Computed values

Within PBEsol+DMFT at 600 K with a fixed double counting, paramagnetic, As1 Fe1 La2 N3 Ti1 [P4/nmm] (double counting: fixed, bands: pbesol, kelvin: 600) is found to have a paramagnet's gap by DMFT of 0.0 eV, a paramagnet's largest lasting local moment along one axis by DMFT of 1.23 μB and a largest instantaneous local moment along one axis by DMFT of 2.17 μB.

Within r2SCAN+DMFT at 600 K with a fixed double counting, paramagnetic, MnGe [P213] (double counting: fixed, bands: r2scan, kelvin: 600) is found to have a paramagnet's gap by DMFT of 0.0 eV, a paramagnet's largest lasting local moment along one axis by DMFT of 1.07 μB and a largest instantaneous local moment along one axis by DMFT of 2.20 μB. When MnGe (P213) is measured, the band gap is 0 eV (a metal, no gap).

Within PBEsol+DMFT at 600 K with a fixed double counting, paramagnetic, InNbS2 [P-6m2] is found to have a paramagnet's gap by DMFT of 0.0 eV, a mass enhancement by DMFT of 1.00, an electronic heat capacity coefficient γ by DMFT, per formula unit of 4.2 mJ/(mol K²), a largest instantaneous local moment along one axis by DMFT of 1.67 μB and a paramagnet's largest lasting local moment along one axis by DMFT of 0.00 μB.

HfNbMn3Fe [P63mc] (double counting: fixed, bands: r2scan, kelvin: 600) was studied in r2SCAN+DMFT at 600 K with a fixed double counting, paramagnetic, where its paramagnet's gap by DMFT equals 0.0 eV, its paramagnet's largest lasting local moment along one axis by DMFT equals 0.67 μB and its largest instantaneous local moment along one axis by DMFT equals 2.15 μB.

Within r2SCAN+DMFT at 600 K with a fixed double counting, paramagnetic, CrFeB2 [Pmc21] (double counting: fixed, bands: r2scan, kelvin: 600) is found to have a paramagnet's gap by DMFT of 0.0 eV, a paramagnet's largest lasting local moment along one axis by DMFT of 0.87 μB and a largest instantaneous local moment along one axis by DMFT of 1.90 μB.

Co4 Cu1 Y1 [P-6m2] (double counting: fixed, bands: r2scan, kelvin: 600) was studied in r2SCAN+DMFT at 600 K with a fixed double counting, paramagnetic, where its paramagnet's gap by DMFT equals 0.0 eV, its paramagnet's largest lasting local moment along one axis by DMFT equals 0.46 μB and its largest instantaneous local moment along one axis by DMFT equals 1.50 μB.

L12-ordered Fe3Pt (double counting: fixed, bands: r2scan, kelvin: 600) was studied in r2SCAN+DMFT at 600 K with a fixed double counting, paramagnetic, where its paramagnet's gap by DMFT equals 0.0 eV, its paramagnet's largest lasting local moment along one axis by DMFT equals 1.90 μB and its largest instantaneous local moment along one axis by DMFT equals 2.47 μB.

Sc3Fe3GaGe2 [P-62m] (double counting: fixed, bands: pbesol, kelvin: 600) was studied in PBEsol+DMFT at 600 K with a fixed double counting, paramagnetic, where its paramagnet's gap by DMFT equals 0.0 eV, its mass enhancement by DMFT equals 2.87, its electronic heat capacity coefficient γ by DMFT, per formula unit equals 106.0 mJ/(mol K²), its paramagnet's largest lasting local moment along one axis by DMFT equals 1.54 μB and its largest instantaneous local moment along one axis by DMFT equals 2.23 μB.

Within PBEsol+DMFT at 600 K with a fixed double counting, paramagnetic, Au1 Pd1 V1 [Imm2] (double counting: fixed, bands: pbesol, kelvin: 600) is found to have a paramagnet's gap by DMFT of 0.0 eV, a mass enhancement by DMFT of 2.33, an electronic heat capacity coefficient γ by DMFT, per formula unit of 13.8 mJ/(mol K²), a paramagnet's largest lasting local moment along one axis by DMFT of 1.36 μB and a largest instantaneous local moment along one axis by DMFT of 2.37 μB.

O3 V1 Zr1 [R3c] (double counting: following, bands: pbesol, kelvin: 600) was studied in PBEsol+DMFT at 600 K, paramagnetic, where its paramagnet's gap by DMFT equals 2.5 eV, its paramagnet's largest lasting local moment along one axis by DMFT equals 2.87 μB and its largest instantaneous local moment along one axis by DMFT equals 2.97 μB.

Within r2SCAN+DMFT at 600 K with a fixed double counting, paramagnetic, C14 NbMn2 (double counting: fixed, bands: r2scan, kelvin: 600) is found to have a paramagnet's gap by DMFT of 0.0 eV, a paramagnet's largest lasting local moment along one axis by DMFT of 0.90 μB and a largest instantaneous local moment along one axis by DMFT of 2.22 μB.

K2Nb5O9 [P4/mmm] (double counting: following, bands: r2scan, kelvin: 600) was studied in r2SCAN+DMFT at 600 K, paramagnetic, where its paramagnet's gap by DMFT equals 0.0 eV, its mass enhancement by DMFT equals 1.12, its electronic heat capacity coefficient γ by DMFT, per formula unit equals 10.3 mJ/(mol K²), its paramagnet's largest lasting local moment along one axis by DMFT equals 0.13 μB and its largest instantaneous local moment along one axis by DMFT equals 1.54 μB.